{"formula": "Sn₅Ge", "sg": "P1, no. 1", "case": "Al replacing Sn (AlSn) (site 8 of 10), on 1 of 20 sublattice sites", "xc": "DFT (PBEsol)", "density of states within about 0.4 eV of the Fermi energy [states/eV per atom]": 0.166}
{"formula": "Zr2NbN3", "sg": "P-3m1", "case": "(10-10) surface, 11.0 Å film", "xc": "DFT (PBEsol)", "average nearest-neighbor distance [Å]": 2.137, "vertical distance between the film's topmost and bottommost nuclei [Å]": 9.762, "shortest interatomic distance [Å]": 1.957}
{"formula": "Ge2N2O", "sg": "Imm2", "case": "(110) surface, 8.8 Å film", "xc": "DFT (PBE)", "E_surf [J m⁻²]": 1.50}
{"formula": "B20 PtAl", "sg": "P213", "case": "neutral Al vacancy, 32-atom cell", "xc": "DFT (PBE)", "remark": "doubtful", "density of states within about 0.4 eV of the Fermi energy [states/eV per atom]": 0.335}
{"formula": "α-PbO2-type SnO2", "sg": "Pbcn", "case": "(001) surface, 7.9 Å film", "xc": "DFT (LDA)", "calculated Eg^dir [eV]": 0.692, "measured": "SnO2 (Pbcn): band gap = 3.74 eV (film, optical transmission)"}
{"formula": "TiGeSi(0 0 1) surface", "sg": "C2/c, no. 15", "case": "8.7 Å thin film", "xc": "PET-OMat-S (machine-learned potential)", "E_surf [J m⁻²]": 1.47}
{"formula": "B2 ZnAu", "sg": "Pm3̄m, no. 221", "xc": "DFT (PBE)", "lattice parameter a [Å]": 3.182, "measured": "a = 3.151 Å (single crystal, 286 K, X-ray diffraction)"}
{"formula": "GaIn₂PAs₂", "sg": "P3m1, no. 156", "case": "Mg replacing In (MgIn) (next to 4 As), on 1 of 8 sublattice sites", "xc": "DFT (LDA)", "calculated HOMO-LUMO gap [eV]": 0.000}